| Compound | Symmetry | System | Method | Remark | Result | measured |
|---|---|---|---|---|---|---|
| fluorite-type PtSn2 | Fm-3m | - | PET-OMAD-S (machine-learned potential) | - | atomic volume 22 A^3/atom | volume 22.25 Å³/atom (diffraction) |
| rhombohedral YGdO₂ | R3m, rhombohedral | +2% biaxial strain in the (0001) plane | revPBE | - | average Fermi velocity 1.675 10⁵ m/s; maximum spin magnetic moment on a single atom 6.774 Bohr magnetons | - |
| cubic Ru₂CrLi | Fm3̄m, cubic | +1% biaxial strain in the (001) plane, other dimensions held | DFT-PBE | - | N(E) within ~0.2 eV of EF 0.838 states/eV per atom; average Fermi velocity 3.389 10⁵ m/s; strain energy per atom 3.283 meV atom⁻¹; half-trace of the in-plane stress tensor (compression negative) 4.423 GPa | - |
| WMo4As3P2 | Cm | +1% biaxial strain in the (010) plane | DFT-PBE | - | N(E) within ~0.2 eV of EF 0.459 states/eV per atom; strain energy per atom 3.619 meV atom⁻¹; half-trace of the in-plane stress tensor (compression negative) 3.887 GPa | - |
| h-FeYO₃ | P6₃/mmc, hexagonal | +1.5% biaxial strain in the (0001) plane | DFT-r2SCAN | not the ground state | strain component in the direction normal to (0001) -1.822 % | - |
| rhombohedral WTiCN | R3m, rhombohedral | - | DFT-PBE | - | N(E) within ~0.2 eV of EF 0.337 states/eV per atom; average Fermi velocity 6.219 10⁵ m/s | - |
| orthorhombic SbI₄ | Imma, orthorhombic | - | PBE+D3(BJ) | doubtful | N(E) within ~0.4 eV of EF 0.697 states/eV per atom | - |
| Mg2Br3F | - | sheet | DFT-r2SCAN | - | electron band mass 0.55 m₀ | - |
| orthorhombic NiPt₂Co | Pmmm, orthorhombic | - | PET-OMat-S (machine-learned potential) | - | atomic volume 13 A^3/atom | - |
| orthorhombic ordered Si₀.₅Ge₀.₅ | Iba2, orthorhombic | - | GFN1-xTB (tight binding) | - | N(E) within ~0.2 eV of EF 0.062 states/eV per atom | - |
| wurtzite GaAs | - | -2% biaxial strain in the (10-10) plane | MACE-MPA-0 (machine-learned potential) | - | strain energy per atom 7.986 meV atom⁻¹; half-trace of the in-plane stress tensor (compression negative) -2.767 GPa | - |
| orthorhombic AlInPSb | Pmm2, orthorhombic | +1.2% uniaxial strain along [001] | PBEsol+D3(BJ) | - | calculated lowest direct band-gap energy E_dir 0.401 eV | - |